- SrLaAsS (R3m): PBEsol electron effective mass 0.31 electron masses
- IrC2 (Immm): MS-B86bl density of states within about 0.4 eV of the Fermi level 0.341 states/eV per atom
- In5GaAs2Sb4 (C2), +4.5% biaxial strain in the (001) plane: r²SCAN+rVV10 volume 32.9 Å³ per atom
- CsSnP (R3m): PBEsol (remark: doubtful) static dielectric constant 12.5
- GeS$_2$ (#122), +3% biaxial strain parallel to (001): PET-OMat-S (machine-learned potential) energy relative to the unstrained cell 2.063 meV/atom, mean in-plane stress, positive in tension 0.436 GPa
- SnZrHfSe$_6$ (#149), -1.5% biaxial strain parallel to (0001): PET-OMat-S+D3(BJ) (machine-learned potential) energy relative to the unstrained cell 4.330 meV/atom, mean in-plane stress, positive in tension -1.891 GPa
- TeO2 (Fdd2), +1.5% shear strain between [100] and [010]: r2SCAN energy relative to the unstrained cell 1.226 meV/atom, shear stress 1.655 GPa
- Ca$_3$NSb (#194): PET-MAD-S 1.6 (machine-learned potential) bulk modulus 43 GPa
- Ag2BiGaS4 (I-4): r2SCAN hole mass (harmonic mean over directions) 0.738 m_e
- Zn$_2$Cu$_2$Ca (#139): HSE06 (remark: without LO-TO splitting) highest zone-center phonon 200 cm⁻¹
- ZnCo$_4$Ti$_3$ (#166): r²SCAN+rVV10 volume 12.6 Å³ per atom
- SiGe (#4), under uniaxial strain of -3% in the [100] direction, other dimensions fixed: r2SCAN (remark: without LO-TO splitting) highest zone-center phonon 491 cm⁻¹; vs lab value: Si0.5Ge0.5 (diamond-type random alloy, Fd-3m): highest zone-centre phonon = 490 cm⁻¹ (film, 300 K, Raman scattering)
- TiRu$_2$Nb (#225): r2SCAN volume 15.1 Å³ per atom
- Ir$_2$Ta$_2$La (#139): PET-MAD-S 1.6 (machine-learned potential) volume 21.2 Å³ per atom
- WAl (P63/mmc): HSE06 volume 15.4 Å³ per atom
- H$_5$NCl$_2$ (#44), at 4 GPa: rVV10 volume 11.7 Å³ per atom